How well do first-principles methods describe C6H18CaN2O7 (C2/c)?

Volume
- lab: 8.73 Å³/atom (213 K, diffraction)
- calculated, r2SCAN+rVV10: 8.34 Å³/atom